First-principles data

Task: estimate the DFT-PBEsol result for monoclinic BaTeF6 (space group C2/m, no. 12) (lattice parameters set to SrTeF6 values) (remark: without LO-TO splitting).
Answer: top optical phonon 544 cm-1

Task: estimate the EAM (force field) result for MoPt2-type WPt2 (-2.25% strain applied along the [100] axis) (remark: without LO-TO splitting).
Answer: top optical phonon 135 cm-1

Q: What does DFT-r2SCAN give for perovskite KMgF3 (space group Pm-3m) (remark: without LO-TO splitting)?
A: The top optical phonon is 485 cm-1.
Experimentally, it has a highest zone-centre phonon of 456.7 cm⁻¹ (single crystal, infrared reflectivity at room temperature).

Task: estimate the DFT-PBEsol result for tetragonal Sr2ZnS2F2 (space group P-4m2, no. 115) (remark: without LO-TO splitting).
Answer: top optical phonon 341 cm-1

Task: estimate the MACE-MPA-0 (machine-learned potential) result for HfZrPb (space group P4/nmm) (remark: without LO-TO splitting).
Answer: top optical phonon 150 cm-1

Task: estimate the PET-OMAD-S (machine-learned potential) result for Pb2HgSnS4 (space group Pmm2) (remark: without LO-TO splitting).
Answer: top optical phonon 221 cm-1

Task: estimate the DFT-PBEsol result for trigonal InAl2NAs2 (space group P3m1, no. 156) ((0001) biaxial strain, ε = -1.5%) (remark: without LO-TO splitting).
Answer: top optical phonon 671 cm-1

Task: estimate the DFT-PBEsol result for rhombohedral MgGeSe3 (space group R-3, no. 148) (remark: without LO-TO splitting).
Answer: top optical phonon 261 cm-1

Task: estimate the DFT-PBEsol result for RbYIn2F6 (space group R3) (at 3 GPa) (remark: without LO-TO splitting).
Answer: top optical phonon 460 cm-1

Task: estimate the DFT-PBEsol result for orthorhombic Ba2AlSi3 (space group Imm2, no. 44) (remark: without LO-TO splitting).
Answer: top optical phonon 388 cm-1

Q: What does MACE-MPA-0 (machine-learned potential) give for InSbO3 (space group R3m) (remark: without LO-TO splitting)?
A: The top optical phonon is 632 cm-1.

Q: What does DFT-PBEsol give for monoclinic KTlCu4Nb2S8 (space group Pm, no. 6) ((100) biaxial strain, ε = +1%) (remark: without LO-TO splitting)?
A: The top optical phonon is 444 cm-1.

Q: What does DFT-r2SCAN give for C15 TiCr2 (under +2.25% shear between [001] and [110]) (remark: without LO-TO splitting)?
A: The top optical phonon is 411 cm-1.

Task: estimate the DFT-HSE06 result for rhombohedral RbK4AuP2 (space group R-3m, no. 166) (remark: without LO-TO splitting).
Answer: top optical phonon 307 cm-1

Q: What does DFT (LDA) give for cubic LiAgPtSn (space group F-43m, no. 216) (remark: without LO-TO splitting)?
A: The top optical phonon is 336 cm-1.

Task: estimate the DFT-HSE06 result for rhombohedral CoZnSn2O6 (space group R3, no. 146) (remark: without LO-TO splitting).
Answer: top optical phonon 644 cm-1

Task: estimate the PET-OMat-S (machine-learned potential) result for tetragonal Sr4GeS5 (space group I4, no. 79) (P = 4 GPa) (remark: without LO-TO splitting).
Answer: top optical phonon 251 cm-1

Q: What does DFT-HSE06 give for orthorhombic Nb2WCN2 (space group Amm2, no. 38) (remark: without LO-TO splitting)?
A: The top optical phonon is 655 cm-1.

Q: What does DFT-r2SCAN give for VCrB2 (space group Amm2) (at 10 GPa) (remark: without LO-TO splitting)?
A: The top optical phonon is 843 cm-1.

Q: What does DFT-r2SCAN give for cubic NiAlSb (space group F-43m, no. 216) (remark: without LO-TO splitting)?
A: The top optical phonon is 241 cm-1.

Task: estimate the DFT (LDA) result for tetragonal Ag2CuIn (space group P4/mmm, no. 123) (remark: without LO-TO splitting).
Answer: top optical phonon 185 cm-1

Task: estimate the PET-OMAD-S (machine-learned potential) result for tetragonal KCsMg2As2 (space group P4mm, no. 99) (remark: without LO-TO splitting).
Answer: top optical phonon 285 cm-1

Q: What does optB88-vdW give for trigonal Zr2S2SeTe (space group P3m1, no. 156) (remark: without LO-TO splitting)?
A: The top optical phonon is 314 cm-1.

Q: What does SevenNet-l3i5 (machine-learned potential) give for tetragonal Mg2SnSiAs4 (space group I-4, no. 82) (remark: without LO-TO splitting)?
A: The top optical phonon is 340 cm-1.